- In2AlAsSb2 (space group I-4m2), (100) surface, 8.8 Å film: PBEsol+D3(BJ) theoretical lowest direct bandgap 0.834 eV
- orthorhombic ordered FrBr$_{0.8}$I$_{0.2}$ (100) (space group Immm, No. 71), 5.2 Å slab: r2SCAN theoretical lowest direct bandgap 4.141 eV
- tetragonal ordered Mg$_{0.2}$Cd$_{0.8}$S$_{0.6}$Te$_{0.4}$ (100) (space group I-4m2, No. 119), 8.6 Å slab: WC theoretical lowest direct bandgap 1.276 eV
- trigonal GeBiTe$_3$ (space group P-31m, No. 162), free-standing 2D crystal, 2 layers thick: HSE06+D3(BJ) theoretical lowest direct bandgap 1.427 eV, hole conductivity effective mass (directional harmonic mean) 0.549 m_0
- rhombohedral ordered Mg$_{0.2}$Cd$_{0.2}$Zn$_{0.6}$Te (space group R3m, No. 160): PBEsol theoretical lowest direct bandgap 0.923 eV
- scheelite-type TcKO$_4$ (001), 12.6 Å slab: HSE06 theoretical lowest direct bandgap 4.778 eV
- orthorhombic ordered Cd$_{0.5}$Zn$_{0.5}$O (100) (space group Pna2$_1$, No. 33), 8.8 Å slab: HISS theoretical lowest direct bandgap 2.616 eV
- β-AlAgO$_2$: HSE06 theoretical lowest direct bandgap 2.604 eV
- orthorhombic MgTe$_2$ (010) (space group Pnnm, No. 58), 17.6 Å slab: GLLB-SC theoretical lowest direct bandgap 1.523 eV
- orthorhombic ordered Si$_{0.5}$Sn$_{0.5}$ (010) (space group Pnnm, No. 58), 12.7-Å-thick slab passivated with hydrogen: r2SCAN theoretical lowest direct bandgap 1.116 eV
- monoclinic ordered ZrS$_{1.25}$Se$_{0.25}$Te$_{0.5}$ (space group Pm, No. 6), free-standing 2D crystal, 1-layer: HSE06+D3(BJ) theoretical lowest direct bandgap 0.664 eV
- orthorhombic TlO$_4$Br (001) (space group Pnma, No. 62), 11.4 Å slab: LDA theoretical lowest direct bandgap 3.283 eV
- ZrPt2S6 (space group C2/m): HSE06+D3 theoretical lowest direct bandgap 1.973 eV
- triclinic Ba$_2$PN$_3$ (space group P-1, No. 2): HISS+SOC theoretical lowest direct bandgap 3.583 eV, hole conductivity effective mass (directional harmonic mean) 1.557 m_0
- stibnite Sb2S3 (space group Pnma), sheet, 2 layers: HSE06@PBE theoretical lowest direct bandgap 2.112 eV [experiment: bulk Sb2S3 (Pnma): smallest direct gap = 1.72 eV (single crystal, optical absorption)]
- antifluorite Li$_2$S: PBEsol theoretical lowest direct bandgap 4.223 eV
- rhombohedral CoCl$_3$ (space group R-3, No. 148), free-standing 2D crystal, 1-layer: rev-vdW-DF2 theoretical lowest direct bandgap 1.226 eV
- Zn3SSeTe (space group Imm2), (100) surface, 4.0 Å film: PBEsol theoretical lowest direct bandgap 1.921 eV
- IrAsTe, (010)-cut slab, thickness t ≈ 12 Å: HSE06 theoretical lowest direct bandgap 1.186 eV
- Mg3ZnO4 (space group Imm2), (100) surface, 7.0 Å film: HSE06 theoretical lowest direct bandgap 3.842 eV
- orthorhombic ZnCaBaAs$_2$ (space group Cmc2$_1$, No. 36): vdW-DF-C09 theoretical lowest direct bandgap 0.728 eV
- cubic Fr$_2$Se (110) (space group Fm-3m, No. 225), 8.9 Å slab: PBEsol theoretical lowest direct bandgap 1.232 eV
- rhombohedral GeP (space group R3m, No. 160), free-standing 2D crystal, 2 layers thick: HSE06+D3(BJ) theoretical lowest direct bandgap 2.542 eV [experiment: bulk GeP (C2/m): band gap = 0.9 eV]
- rhombohedral NbRbCl$_6$ (11-20) (space group R-3, No. 148), 14.1 Å slab: N12-SX theoretical lowest direct bandgap 3.514 eV
- ScTiTaO6 (space group P42nm), (100) surface, 4.7 Å film: HSE06 theoretical lowest direct bandgap 5.040 eV
- monoclinic ordered InP$_{0.8}$Sb$_{0.2}$ (010) (space group Cm, No. 8), 6.4 Å slab: r2SCAN theoretical lowest direct bandgap 1.074 eV
- orthorhombic HgTlCl$_3$ (001) (space group Pnma, No. 62), 13.9 Å slab: HISS theoretical lowest direct bandgap 4.283 eV [experiment: bulk HgTlCl3 (Pnma): band gap = 2.74 eV (single crystal, 292 K, optical absorption edge)]
- monoclinic Zn$_3$BeSeTe$_3$ (010) (space group Cm, No. 8), 10.3 Å slab: vdW-DF3-opt1 theoretical lowest direct bandgap 1.719 eV
- monoclinic AgMgCl$_3$ (001) (space group P2$_1$/m, No. 11), 17.7 Å slab: HSE06 theoretical lowest direct bandgap 3.977 eV
- rhombohedral Bi$_2$Se$_2$Te (space group R3m, No. 160), free-standing 2D crystal, 1-layer: HSE06+D3 theoretical lowest direct bandgap 1.760 eV, hole conductivity effective mass (directional harmonic mean) 0.398 m_0 [experiment: bulk Bi2Se2Te (alloy, R-3m): band gap = 0.25 eV (ARPES at 10-80 K)]
- Cu2SnSSe2 (space group Cmc21), (110) surface, 17.6 Å film: HISS theoretical lowest direct bandgap 1.200 eV
- monoclinic ZnPb$_2$O$_2$Cl$_2$ (space group C2/m, No. 12): LDA theoretical lowest direct bandgap 2.490 eV